Calculated properties

crystal, space group, case, method, mean atomic volume [Å^3/atom], experiment
CoNiCu2, P3m1, -, PET-OMat-S (machine-learned potential), 11.3, -
CaGaGeH, P3m1, +2% biaxial strain parallel to (0001), DFT (PBE), 18.4, unstrained CaGaGeH (P3m1): volume = 17.90 Å³/atom (diffraction)
B2 YMg, Pm-3m, -, PET-MAD-S 1.6 (machine-learned potential), 27.8, volume = 27.65 Å³/atom (diffraction)
SiC, P-6m2, -, r2SCAN+rVV10, 14.0, SiC (R3m): volume = 10.33 Å³/atom (diffraction)